In experiments on unstrained YCo5 (P6/mmm), the volume is 13.88 Å³/atom (diffraction). CaCu5-type YCo5 (under biaxial strain of +0.75% in the (0001) plane) was studied in PET-OMat-S (machine-learned potential), where its volume equals 13.8 Å³ per atom.
In the lab, unstrained ZnGeN2 (Pna21) shows a highest zone-centre phonon of 785.9 cm⁻¹ (single crystal, polarized micro-Raman). ZnGeN2 in R3m (-1% uniaxial strain along [0001]) was studied in DFT (PBEsol) (remark: without LO-TO splitting), where its highest zone-center phonon frequency equals 773 cm⁻¹.
GeSi3O8 in Pmmm (-0.5% uniaxial strain along [001]) was studied in DFT (PBEsol), where its hole mass (harmonic mean over directions) equals 1.237 m_e, its energy relative to the unstrained cell equals 0.418 meV/atom and its uniaxial stress, positive in tension equals -2.708 GPa.
Within DFT (r2SCAN), Sr2FeGe2O7 in P-421m, no. 113 is found to have a largest spin moment on one atom of 3.600 μB.
TiTa2Co3 in P-3, no. 147 was studied in DFT (PBE), where its lattice constant a equals 7.187 Å and its lattice constant c equals 5.591 Å.
Ca2InVO6 in C2/m was studied in DFT (r2SCAN), where its largest spin moment on one atom equals 0.000 μB.
Fe2O3 in R-3c, no. 167 (under biaxial strain of -4.5% in the (0001) plane) was studied in DFT (PBEsol) (remark: doubtful), where its energy relative to the unstrained cell equals 37.18 meV/atom.
VMoN2 in P4/mmm was studied in revTPSS, where its net magnetic moment equals 0.15 μB per atom.
Within DFT (PBEsol), Sb2S2Te in I4/mmm, no. 139 (under 8 GPa pressure) is found to have a lattice constant a of 4.319 Å, a lattice constant c of 11.86 Å, a density of 6.530 g/cm³, a mean distance to the nearest neighbour of 2.753 Å, a shortest distance from Sb to its first shell of neighbours of 2.585 Å and a longest distance from Sb to its first shell of neighbours of 2.585 Å.
MgZnO2 in P3m1, no. 156 was studied in DFT (r2SCAN) (remark: doubtful: it includes the strain energy of another functional's geometry), where its formation energy equals -2.24 eV per atom.
Sc2H3Br3 in R32 was studied in PBE+D3(BJ), where its volume equals 15.9 Å³ per atom.
YSc2N3 in P4/mmm, no. 123 (under biaxial strain of +0.75% in the (100) plane) was studied in DFT-LDA, where its volume equals 12.1 Å³ per atom.
Within PBE+U, Lu3Eu2Si3 in P63/mcm is found to have a volume of 25.6 Å³ per atom.
Within vdW-DF-cx, Al3As2Sb in P3m1, no. 156 is found to have an elastic constant C13 of 32.72 GPa, an elastic constant C33 of 124.2 GPa and an elastic constant C44 of 30.28 GPa.
As measured, unstrained Zn2InGaO5 (P63/mmc) has an electron mass of 0.2 m_e (Seebeck coefficient against carrier density). Within DFT (PBE), Zn2InGaO5 in P63/mmc, no. 194 (under biaxial strain of +1.5% in the (0001) plane) is found to have a mean electron effective mass of 0.18 electron masses.
Within SevenNet-0 (machine-learned potential), Hg2SSe in Cm is found to have a volume of 28.9 Å³ per atom.